V1 W8 in I4/mmm, (110) face, 6.6 Å film / DFT-PBEsol / work function 4.96 eV
NbPt2Se3Te3 in Cm / hybrid DFT (HSE06) (remark: doubtful: it includes the strain energy of another functional's geometry) / E_form -0.47 eV atom⁻¹
μ-Nb6Ni7, (10-11) face, 4.1 Å film / HISS / computed E_gap 0.00 eV
Hf5 Se4 in I4/m, neutral V_Hf defect (12-fold site), 27-atom cell, Hf-rich / DFT (r2SCAN) / energy of formation 1.27 eV
2H-barium nickelate, Au_Ni defect, 1 in 6 / WC / computed maximum bandgap in the neighbourhood of the Fermi energy 0.902 eV / computed occupied-unoccupied gap 0.000 eV
stibnite antimony(III) sulfide in Pnma, B_Sb defect (3-fold site), 1 in 24 / r²SCAN+D3(BJ) / lattice parameter a 11.45 Å / unit-cell parameter b 3.814 Å / c-axis lattice parameter 11.21 Å / mean dopant-site bond length (CN = 3) 1.829 Å / per-atom volume change ΔV/V0 -0.464 %
H6 Mn1 Na1 Rb2 in P-3m1 / MACE-MPA-0+D3(BJ) (machine-learned potential) / softest optical mode frequency at q = 0 (negative if unstable) 67.18 cm^-1
scheelite-type BaWO4 in I41/a / DFT-PBEsol / lattice parameter a 5.606 Å / c-axis lattice parameter 12.55 Å [observed: a = 5.6, c = 12.639 Å (H0_4 type, tetragonal, X-ray diffraction)]
Au1 Cl1 Cs1 F2 in C2/m, (100) face, 9.4 Å film / HSEsol (remark: doubtful: it includes the strain energy of another functional's geometry) / surface formation energy 0.18 J m-2
PZT 50/50 in R3m, Sb_Pb defect (site 2 of 2), 1 in 8 / DFT (r2SCAN) / substitution energy 2.12 eV
Cs1 K1 S1 in P4/nmm, (100) face, 7.6 Å film / DFT (LDA) / computed E_gap 1.43 eV
HgZn2Se3 in Cc, (010) surface, 18.5 Å film / HSE03 / computed E_gap 1.58 eV
In1 Nb1 Pt6 in P4/mmm, neutral V_In defect, 32-atom cell, from the pure elements / DFT (r2SCAN) / energy of formation 2.23 eV
Se6 Ti1 Zr2 in P-31m / rVV10 / average DOS within approximately ±0.2 eV of the Fermi level 0.149 states/eV per atom / G_Hill 22.16 GPa / Young's modulus (Voigt–Reuss–Hill average) 55.19 GPa / elastic stiffness coefficient c11 104.8 GPa / elastic stiffness coefficient c12 25.36 GPa / elastic stiffness coefficient c13 13.12 GPa
BeHg5Te6 in Cm, (010) surface, 20.2 Å film / HSEsol / computed Eg^dir 0.916 eV
Ag2 Mg1 Se4 Sn1 in I-4, Cd_Ag defect (site 2 of 2), 1 in 8 / DFT (r2SCAN) / lattice parameter a 6.119 Å / c-axis lattice parameter 11.86 Å / mean dopant-site bond length (CN = 4) 2.665 Å / per-atom volume change ΔV/V0 1.234 %
tin sesquioxide in C2/m, 2D form, 1 layer / HSE06+D3(BJ) / computed Eg^dir 2.859 eV / harmonic average of the effective mass of holes over crystal directions 0.856 mₑ
C1 Nb2 Se2 in P-3m1, neutral C_i defect, 35-atom cell, from the pure elements / r²SCAN+SOC (remark: doubtful: it includes the strain energy of another functional's geometry) / energy of formation 3.61 eV
Au6 Ga3 Sr2 in R-3c, Cd_Ga defect, 1 in 12 / DFT-PBEsol / average DOS within approximately ±0.4 eV of the Fermi level 0.350 states/eV per atom
In7 Sc3 in P-1, Zr_Sc defect (next to 10 In and 2 Sc), 1 in 9 / DFT-PBEsol / substitution energy 0.20 eV
Ir1 Ni3 Si4 Zr2 in P-4m2 / SCAN+rVV10 / average DOS within approximately ±0.4 eV of the Fermi level 0.380 states/eV per atom
M-yttrium niobate / DSH / computed maximum bandgap in the neighbourhood of the Fermi energy 6.480 eV / computed occupied-unoccupied gap 6.480 eV [observed: band gap = 4.1 eV (powder, absorption edge and luminescence excitation)]
Y2Fe2CSi2 in C2/m / hybrid DFT (HSE06) / average DOS within approximately ±0.4 eV of the Fermi level 0.287 states/eV per atom
Co1 Ni4 Ru1 Ta2 in Cmmm / DFT (r2SCAN) / average distance from Ni to its 12 nearest neighbors 2.597 Å
Au1 Cu5 in Cmmm, (100) face, 5.5 Å film / hybrid DFT (HSE06) (remark: doubtful: it includes the strain energy of another functional's geometry) / surface formation energy 1.33 J m-2
Ni1 Sn1 in P6/mmm, (10-11) face, 11.4 Å film / DFT-PBEsol / average DOS within approximately ±0.2 eV of the Fermi level 0.633 states/eV per atom
MgB2F8 in C2/m, sheet, 1 layer / r²SCAN+D3(BJ) / electron affinity (EA) 1.75 eV
CsAgS3 in C2/c / PBEsol+D3 / computed Eg^dir 1.524 eV
Co2 Ge1 N1 Sr1 in Cmcm, neutral Co_Ge defect, 30-atom cell, from the pure elements / r²SCAN+rVV10 (remark: doubtful: it includes the strain energy of another functional's geometry) / energy of formation 0.84 eV
TiMnSb in P4/nmm / OFR2 / average DOS within approximately ±0.2 eV of the Fermi level 0.532 states/eV per atom
YCuOSe in P4/nmm, (100) surface, 9.6 Å film / hybrid DFT (HSE06) / surface formation energy 0.94 J m-2
F6 Mo1 Sr1 in Fm-3m, neutral V_Sr defect, 32-atom cell / DFT-PBEsol / spin polarization near the Fermi level 95.24 % / total magnetic moment per cell 6 μB / maximum site-projected spin moment 1.241 μB